DFT results

With HSE06, we obtain for BiSbO4 (bismuth antimonate) (P-1) a theoretical least direct gap of 3.42 eV and a theoretical band gap with spin-orbit coupling of 3.29 eV.
Calculations on PtTe (P4_2/mmc) with r²SCAN yield a shear modulus of 17 GPa and a Young's modulus of 49 GPa.
With r2SCAN+rVV10, we obtain for Sb2TeI (R-3m) a volume of 35.9 Å³/atom.
Calculations on AgScTe2 (P-42_1m) with r²SCAN yield a volume of 26.9 Å³/atom.
Calculations on Li8RhO6 (R-3) with r²SCAN yield a volume of 8.3 Å³/atom.
With r²SCAN, we obtain for LuAuO2 (R-3m) a bulk modulus of 134 GPa.
Calculations on Cd2ZnS3 (Cmc21) with G0W0 from r2SCAN yield a theoretical excess of the least direct gap over the band gap by G0W0, before the exciton of 0.00 eV.
With HSE06, we obtain for Sr2CaBN3 (P4/mmm) a formation energy of -0.96 eV/atom.
With r²SCAN, we obtain for MgGaAlTe4 (101) (I-4) (remark: may be polar) a surface energy of 0.38 J/m2.
Calculations on Mn5PdS8 (C2/m) with r²SCAN yield a volume of 18.7 Å³/atom.
Calculations on Mg8Mn3O11 (R-3m) with Boltzmann equation in r2SCAN+U yield a mean width of the phonons, as a share of their frequency, in r2SCAN+U at 300 K of 1.5 %.
Calculations on MnAsO4 (P21/c) with r²SCAN (remark: without scattering by spins) yield a lattice thermal conductivity along a at 300 K by the Boltzmann equation in r2SCAN of 4.23 W/(m K), a lattice thermal conductivity along b at 300 K by the Boltzmann equation in r2SCAN of 4.00 W/(m K), a lattice thermal conductivity along c at 300 K by the Boltzmann equation in r2SCAN of 4.51 W/(m K), a mean lattice thermal conductivity with one isotope of each element at 300 K by the Boltzmann equation in r2SCAN of 3.81 W/(m K) and a lattice thermal conductivity in its best direction at 300 K by the Boltzmann equation in r2SCAN of 4.95 W/(m K).
With r²SCAN, we obtain for Gd2Mn2Si2C (C2/m) a density of 6.94 g/cm³, an energy above competing phases of -28 meV/atom, a cohesive energy of 5.10 eV/atom and a states at Fermi level of 0.38 per eV per atom.
Calculations on AgCd2GaSe4 (Cm) with G0W0 from r2SCAN (with r2SCAN's spin-orbit coupling added) yield a theoretical least direct gap by G0W0 with spin-orbit coupling of 0.49 eV and a theoretical excess of the least direct gap over the band gap by G0W0 with spin-orbit coupling of 0.00 eV.
Calculations on TaW5 (100) (Cmmm) with r²SCAN yield a work function of 4.81 eV.
Calculations on Ca3Ru2O9 (P-1) with r²SCAN yield a theoretical Kane energy of the transition across the least direct gap of 0.01 eV.
Calculations on NaCl-type cadmium sulfide with r²SCAN yield a volume of 20.3 Å³/atom. In experiments on CdS (F-43m), the volume is 24.81 Å³/atom (diffraction).
Calculations on Cs2Pd3Bi2 (C2/m) with r2SCAN+rVV10 yield a volume of 31.0 Å³/atom.
Calculations on KLaTe2 (R-3m) with r²SCAN yield a density of 4.58 g/cm³, an energy above competing phases of -110 meV/atom and a cohesive energy of 4.10 eV/atom.
With r²SCAN, we obtain for orthorhombic TmBCO a volume of 13.1 Å³/atom.
With r²SCAN, we obtain for La5Zr3N8 (R-3m) a volume of 15.6 Å³/atom.
With Boltzmann equation in r2SCAN, we obtain for Sr3Nb2O7 (Cmcm) (temperature: 300, grain: 20) a mean width of the phonons, as a share of their frequency, at 300 K by the Boltzmann equation in r2SCAN of 5.33 % and a share of the lattice thermal conductivity that is tunnelling between modes at 300 K by the Boltzmann equation in r2SCAN of 25.20 %.
With anisotropic Eliashberg theory in PBEsol, we obtain for Bi3Te4 (R-3m) a superconducting temperature by anisotropic Eliashberg theory of 1.6 K.
Calculations on Ruddlesden-Popper Ba2ZrO4 (I4/mmm) with r²SCAN yield a share of the positive part of the expansion at 300 K that modes with a negative Grüneisen parameter cancel, by r2SCAN of 0.00 %, a mean linear thermal expansion at 300 K in the full quasi-harmonic approximation by r2SCAN of 11.0 10⁻⁶/K and a mismatch between 5 × 10⁻⁶/K and the mean linear thermal expansion from 300 to 1000 K by r2SCAN of 6.11 10⁻⁶/K.